Computed values

MACE-MPA-0 (machine-learned potential) run on KTaO2 (space group No. 194) finished: formation energy per atom = -2.03 eV atom⁻¹
HISS run on C16H8Br2As2O2 (space group P21/c) (remark: doubtful: the cells may differ in a second way, such as a distortion that only some of them made, so their differences needn't come from the stated change) finished: theoretical band gap = 1.32 eV
DFT-PBEsol run on α-Ta2C (space group P-3m1) finished: cell volume per atom = 13.6 A^3/atom; vs experimental value: volume 13.77 Å³/atom (293 K, diffraction)
DFT (LDA) run on Ca2MgAg4Al3 (space group No. 115) (remark: doubtful: it includes the strain energy of another functional's geometry) finished: formation energy per atom = -0.28 eV atom⁻¹
DFT-HSE06 run on Au4Co3IrTe8 (space group R-3m) (remark: doubtful) finished: theoretical direct gap E_g,dir = 0.857 eV
DFT-HSE06 run on PbGe3SSe3 (space group No. 8) finished: cell volume per atom = 24.5 A^3/atom
HSE12 run on ScNiZnAl (space group No. 216) finished: minimum optical phonon frequency ω_min at the Γ point (imaginary modes negative) = 104.0 cm-1
DFT (LDA) run on Pb2GeCdTe4 (space group No. 65) finished: formation energy per atom = -0.22 eV atom⁻¹